Simulation summary

ZrTe3 in C2/m | r2SCAN+D4 | cell volume per atom 29.5 Å³/atom; vs measured: ZrTe3 (P21/m): volume = 28.95 Å³/atom (293 K, diffraction)
Ni2SnO4 in Fd-3m | r2SCAN+U, with faces that a learned potential relaxed and DFT didn't | formation energy of a 5 nm nanoparticle from MLIP-relaxed slabs (no DFT relaxation) -1.335 eV atom⁻¹
KTaP2O8 in C2/m | r2SCAN | E_form -2.67 eV atom⁻¹
Re5WNb2N12 in P321 | PBEsol | compression modulus 256 GPa
GdSiS3 in P21/c | r2SCAN | mass per unit volume 4.31 g/cm3 | energy relative to competing phases 27 meV atom⁻¹ | cohesive energy Ec 5.02 eV atom⁻¹
Ge3I4Br2 in P-3m1, substitutional Te impurity at the I site | the study of a defect (r2SCAN+rVV10, against HSE06's band edges, with one trapped carrier's self-interaction removed) | energy of formation of the defect with the Fermi energy at the gap centre, in the growth limit that favours it 0.10 eV
Cu3NdBa2O6 in P4/mmm | r2SCAN (remark: 4f moments left out) | largest atom-resolved magnetic moment 0.50 μB | magnetisation μ0M 0.00 T | absolute DOS spin polarization at EF 0.00 % | energy advantage of parallel spin alignment over the best alternative arrangement -61 meV per magnetic atom; vs measured: ordered moment = 0.76 μB (for Nd, along c, 0 K)
AlCdMgSi2N5 in P21 | DD-RSH-CAM with spin-orbit coupling | theoretical excess of the smallest direct bandgap over the fundamental bandgap at the DD-RSH-CAM level 0.37 eV